Computed values

Within HSE06, LiCdAlTe3 (C2221) is found to have a calculated minimum direct band gap of 2.68 eV and a calculated electronic band gap Eg with SOC included of 2.39 eV.
Cu2Ge2Se3 (I213) was studied in HSE06, where its calculated minimum direct band gap equals 1.25 eV.
the copper bromide CuBr (P6_222, hexagonal) was studied in HSE06+D3, where its calculated minimum direct band gap equals 2.15 eV and its density equals 5.94 g/cm³. Experimentally, CuBr (sphalerite, F-43m) has a band gap of 2.96 eV (298 K). Experimentally, CuBr (zincblende, F-43m) has a density of 5.169 g/cm³ (single crystal, 300 K, X-ray density).
Within HSE06, Th3SbN3 (P4_2/mnm, tetragonal) is found to have a calculated minimum direct band gap of 1.26 eV.
the strontium lanthanum tantalum oxide Sr2LaTaO6 (Pc, monoclinic) was studied in HSE06, where its calculated minimum direct band gap equals 5.97 eV.
Within B3LYP, Ca3C3Se (P-6m2, hexagonal) is found to have a calculated minimum direct band gap of 3.24 eV, a calculated electronic band gap Eg with SOC included of 2.40 eV, a density of 2.86 g/cm³ and a decomposition energy ΔEd (compound minus competing phases) of 79 meV atom⁻¹.
Within HSE06, K3Na9BiNb3O16 (R3m, rhombohedral) is found to have a calculated minimum direct band gap of 4.06 eV.
the cesium molybdenum oxide Cs3Mo2O8 (P1, triclinic) was studied in r²SCAN+U, where its calculated minimum direct band gap equals 3.09 eV.
full-Heusler Fe2NbAl (Fm-3m) was studied in HSE06, where its calculated minimum direct band gap equals 1.18 eV and its calculated electronic band gap Eg with SOC included equals 1.12 eV.
SrPbO3 (R-3c) was studied in r²SCAN, where its calculated minimum direct band gap equals 0.78 eV. As measured, SrPbO3 (Pnma) has a band gap of 1.76 eV (optical).
CsRbTe (F-43m) was studied in HSE06, where its calculated minimum direct band gap equals 3.00 eV and its calculated electronic band gap Eg with SOC included equals 2.44 eV.
hexagonal HoGaO3 (P6_3cm, hexagonal) was studied in r²SCANh (remark: 4f levels left out), where its calculated minimum direct band gap equals 4.59 eV.